compound & symmetry & system & theory & remark & result & lab value \\
\hline
tetragonal Li$_2$BaSrH$_6$ & P4/mmm, #123 & - & DFT (PBEsol) & doubtful & hole mass (harmonic mean over directions) 0.290 m_e & - \\
triclinic Hg$_4$SeTe$_2$S & P1, #1 & - & DFT (PBEsol) & - & density 7.877 g/cm³; mean distance to the nearest neighbour 2.649 Å; lattice constant a 7.664 Å; lattice constant b 7.669 Å; lattice constant c 8.885 Å & - \\
MoReS4 & P-3m1 & - & rVV10 & - & density of states within about 0.4 eV of the Fermi level 0.450 states/eV per atom & - \\
trigonal AgInAu$_2$Sn & P3m1, #156 & +2.4% biaxial strain in the (10-10) plane & DFT (PBE) & doubtful & energy relative to the unstrained cell 2.615 meV/atom & - \\
tetragonal SnC$_3$ & P-4m2, #115 & - & DFT (PBE) & - & density 6.173 g/cm³; mean distance to the nearest neighbour 1.811 Å; lattice constant a 2.985 Å; lattice constant c 4.671 Å; mean distance from the Sn site to its 4 nearest neighbours 2.121 Å & - \\
tetragonal Pd$_2$Fe$_3$ & I4/mmm, #139 & - & EAM (force field) & - & lowest optical phonon at the zone centre (negative if imaginary) 124.0 cm⁻¹ & - \\
trigonal MgHgZnTe$_3$ & P3m1, #156 & -1.5% biaxial strain in the (0001) plane & DFT (PBE) & - & calculated smallest direct gap 0.371 eV & - \\
Cd3SnS2Te2 & P4/mmm & at 2 GPa & DFT (PBEsol) & - & volume 23.8 Å³/atom & - \\
PbCrBO4 & Pnma & - & r2SCAN meta-GGA & - & net magnetic moment 0.00 μB/atom & - \\
monoclinic In$_3$Al$_5$N$_8$ & Cm, #8 & - & DFT (PBEsol) & - & volume 12.2 Å³/atom & - \\
MgAlSe2I & P2/m & - & DFT (PBE) & - & volume 28.5 Å³/atom & - \\
monoclinic CoNi$_4$Si$_{10}$ & C2/m, #12 & -1% biaxial strain in the (001) plane & MACE-MPA-0 (machine-learned potential) & - & volume 13.2 Å³/atom & - \\
tetragonal YScN$_2$ & P4/mmm, #123 & +2% uniaxial strain along [110], other dimensions held & DFT (PBEsol) & - & mean distance to the nearest neighbour 2.337 Å; shortest distance from Y to its first shell of neighbours 2.337 Å; longest distance from Y to its first shell of neighbours 2.391 Å & - \\
InAl3O6 & R3 & +2% biaxial strain in the (0001) plane & DFT (PBEsol) & - & calculated band gap 3.34 eV & - \\
rhombohedral Hf$_2$AuAl$_3$ & R-3m, #166 & +2.4% biaxial strain in the (11-20) plane & vdW-DF-cx & - & density of states within about 0.2 eV of the Fermi level 0.713 states/eV per atom; energy relative to the unstrained cell 17.14 meV/atom; mean in-plane stress, positive in tension 6.290 GPa & - \\
MgCdTe2 & I-42d & +3% uniaxial strain along [001], other dimensions held & DFT (PBE) & - & energy relative to the unstrained cell 4.127 meV/atom; uniaxial stress, positive in tension 1.331 GPa & - \\
tetragonal W$_3$MoO$_{12}$ & P4/mmm, #123 & - & DFT (PBEsol) & - & formation energy -2.13 eV/atom & - \\
4H-Ag & P63/mmc & - & optB88-vdW & - & volume 17.5 Å³/atom & volume = 18.04 Å³/atom (diffraction) \\
cubic MnN (manganese mononitride) & Fm-3m, #225 & - & r2SCAN meta-GGA & doubtful: it includes the strain energy of another functional's geometry & energy relative to the zinc blende structure -546.7 meV/atom & - \\
L12 Fe3Pt & Pm-3m & at 3 GPa & r2SCAN meta-GGA & - & density of states within about 0.2 eV of the Fermi level 0.876 states/eV per atom; mean Fermi velocity 2.982 10⁵ m/s; spin polarisation near the Fermi level -80.45 %; largest spin moment on one atom 3.183 μB & Fe3Pt (ordered fcc, Pm-3m) at ambient pressure: ordered moment = 2.7 μB (for Fe) \\
MoRu & P-6m2 & +2.4% biaxial strain in the (0001) plane, other dimensions held & DFT (PBEsol) & - & mean distance to the nearest neighbour 2.732 Å; shortest distance from Ru to its first shell of neighbours 2.732 Å; longest distance from Ru to its first shell of neighbours 2.805 Å & - \\
InSb & F-43m & on the lattice of GaSb & PBEsol+D3(BJ) & - & bulk modulus 108 GPa & unstrained InSb (zincblende, F-43m): bulk modulus = 47 GPa \\
monoclinic Ge$_3$Sn$_3$N$_8$ & Pm, #6 & - & optB88-vdW & - & calculated smallest direct gap 0.253 eV & - \\
hexagonal HfSiO$_4$ (hafnium silicate) & P-6m2, #187 & -1.5% biaxial strain in the (0001) plane & AM05 & doubtful & hole mass (harmonic mean over directions) 1.962 m_e & - \\